| Formula | Symmetry | Theory | Result | measured |
|---|---|---|---|---|
| orthorhombic Cl1 Li1 Mg1 S1 | Pmn2$_1$, #31 | r²SCAN, for one domain at 0 K | size of the longitudinal piezoelectric coefficient d along c 15.1 pC/N | - |
| Zr2B2S | P63/mmc | r²SCAN | phonon-limited resistivity at 300 K along the best direction in r2SCAN 8.89 μΩ cm; ratio of the highest to the lowest resistivity by direction in r2SCAN 2.53; phonon-limited resistivity at 77 K by Ziman's formula in r2SCAN 0.75 μΩ cm; rise of the phonon-limited resistivity with temperature at 300 K in r2SCAN 0.46 % per K; Drude lifetime of the electrons at 300 K in r2SCAN 40.1 fs; plasma energy in r2SCAN 3.31 eV | - |
| cubic CaHF (calcium hydride fluoride) | F$\bar{4}$3m, #216 | HSE06 | computed band gap 6.20 eV | - |
| hexagonal Ba1 Ta3 Te3 | P6$_3$/m, #176 | PBE | density 8.94 g/cm³; cohesive energy 5.38 eV/atom; states at Fermi level 0.72 per eV per atom | - |
| SrSiN2 | R-3m | HSE06 | computed least direct gap 2.57 eV | SrSiN2 (P21/c): band gap 4.2 eV (powder, diffuse reflectance) |
| Ti3O3N2F4 | Amm2 | r²SCAN | formation energy -2.80 eV per atom | - |
| orthorhombic Ag1 Cu1 S4 Sb2 | Pmn2$_1$, #31 | r²SCAN | electronic permittivity by r2SCAN 11.10 | - |
| trigonal C2 N1 Th3 | P$\bar{3}$m1, #164 | PBEsol | logarithmic mean energy of the phonons that couple 27.4 meV; London penetration depth without defects 62 nm; coherence length without defects 39 nm; spread of the superconducting gap over the Fermi surface 14 %; product of λ and the phonons' mean square energy 778 meV² | - |
| monoclinic BaS$_2$ (barium disulfide) | C2/c, #15 | r²SCAN+rVV10 | computed Kane energy of the transition across the least direct gap 0.01 eV | - |
| monoclinic Ti$_2$O$_3$(OH)$_2$·2H$_2$O | C2/m, #12 | HSE06 | computed least direct gap 4.87 eV | - |
| triclinic C2 Cl2 N2 S2 Zr1 | P$\bar{1}$, #2 | r²SCAN+D4 | formation energy -0.71 eV per atom | - |
| trigonal Cd3 La1 Se5 Tl1 | P3m1, #156 | r²SCAN+rVV10, averaged at 300 K | mean hole mass 0.87 mₑ | - |